Calculated properties

We ran PET-OMat-S (machine-learned potential) on famatinite Cu3SbS4 (under biaxial strain of -1.5% in the (100) plane) and found that its ΔE vs. the undeformed cell is 2.028 meV per atom and its mean biaxial stress (tension positive) is -1.085 GPa.
We ran AM05 on L12 Cu3Au (uniaxial ε_[001] = +3%, ε⊥ = 0) and found that its density of electronic states g(E) within roughly 0.2 eV on either side of the Fermi level is 0.297 states/eV per atom, its average Fermi velocity is 8.641 10⁵ m/s, its ΔE vs. the undeformed cell is 5.537 meV per atom and its uniaxial stress σ (positive in tension) is 4.894 GPa.
When MoPAs (space group Cmc21) (+1.2% uniaxial strain along [100]) is calculated with DFT-PBE, the calculated band gap is 0.00 eV.
When AlGaIn2S6 (space group No. 146) is calculated with DFT-PBE (remark: doubtful), the hole effective mass (harmonic mean over directions) is 0.674 m0.
When Co4NbTa (space group No. 187) is calculated with DFT-PBEsol, the density of electronic states g(E) within roughly 0.4 eV on either side of the Fermi level is 1.444 states/eV per atom, the spin polarisation in the vicinity of the Fermi level is -2.92 % and the largest single-site spin moment (m_max) is 0.166 μ_B.
We ran PBE0 on ScYSi2O7 (space group No. 5) and found that its calculated direct band gap is 7.582 eV.
We ran DFT-PBE on 3C-SiC (under biaxial strain of +2% in the (111) plane) (remark: without LO-TO splitting) and found that its highest optical phonon frequency at Γ is 767 cm⁻¹. As measured, unstrained SiC (3C (zinc blende), F-43m) has a highest zone-centre phonon of 797.5 cm⁻¹ (292 K, FTIR reflectance).
We ran PBE+D4 on a nanosheet of Ga3Tl3S2Se4 and found that its electron affinity is 4.58 eV.
We ran DFT-r2SCAN on LiAsF6 (space group No. 148) (under biaxial strain of +0.8% in the (0001) plane) (remark: doubtful: the pseudopotential, basis or grid may have caused an error) and found that its D_calc is 3.574 g cm⁻³.
We ran PBE+D3(BJ) on In4TeSe2S (space group No. 156) and found that its unit cell dimension a is 4.070 Å, its c is 16.78 Å, its D_calc is 5.360 g cm⁻³ and its average nearest-neighbor distance ⟨dNN⟩ is 2.680 Å.
We ran DFT-PBEsol on GaIn3Sb2P2 (space group No. 35) (at 2 gigapascals) and found that its maximum first-shell bond length around gallium is 2.604 Å and its volume change is -3.308 %.
When SnTiSi2O8 (space group No. 47) is calculated with MACE-MPA-0 (machine-learned potential), the incompressibility is 214 GPa.
When BiGaCu6 (space group No. 25) is calculated with DFT-PBE, the enthalpy of formation is 0.06 eV per atom.
When Co6WTa (space group No. 123) is calculated with EAM (force field), the cell volume per atom is 12.3 Å³/atom.
When GeSiC2 (space group No. 115) (under biaxial strain of -2.25% in the (001) plane) is calculated with PBE+D3, the calculated band gap is 1.36 eV.
When GaInO3 (space group No. 148) is calculated with DFT-PBE, the enthalpy of formation is -1.65 eV per atom.
We ran DFT-PBE on CuSe (space group P63mc) (remark: doubtful: it includes the strain energy of another functional's geometry) and found that its energy per atom referenced to the P63/mmc structure is 10.03 meV per atom.
When Pb2TiSnO6 (space group Pmm2) (-0.5% uniaxial strain along [100]) is calculated with MACE-MPA-0 (machine-learned potential), the cell volume per atom is 13.7 Å³/atom.
When ZrGe2SiO8 (space group No. 65) (under biaxial strain of +0.8% in the (001) plane) is calculated with DFT-PBE, the calculated band gap is 2.19 eV.
When LiMgF3 (space group No. 221) is calculated with WC, the cell volume per atom is 11.8 Å³/atom.
When W3MoSe4Te4 (space group P3m1) (-2% biaxial strain in the (0001) plane) is calculated with rev-vdW-DF2, the unit cell dimension a is 3.350 Å, the c is 27.57 Å, the D_calc is 9.132 g cm⁻³, the average nearest-neighbor distance ⟨dNN⟩ is 2.613 Å, the min. Se–1NN distance is 2.534 Å and the maximum first-shell bond length around selenium is 2.549 Å.
We ran rev-vdW-DF2 on MoSeTe (space group No. 6) (under biaxial strain of -0.8% in the (001) plane) and found that its hole effective mass (harmonic mean over directions) is 2.424 m0, its ΔE vs. the undeformed cell is 1.755 meV per atom and its mean biaxial stress (tension positive) is -1.449 GPa.
When CuCo2Ge2 (space group Pmma) is calculated with DFT-PBE, the enthalpy of formation is -0.18 eV per atom.
We ran revPBE on β1-ZnPd and found that its density of electronic states g(E) within roughly 0.2 eV on either side of the Fermi level is 0.212 states/eV per atom and its average Fermi velocity is 10.50 10⁵ m/s.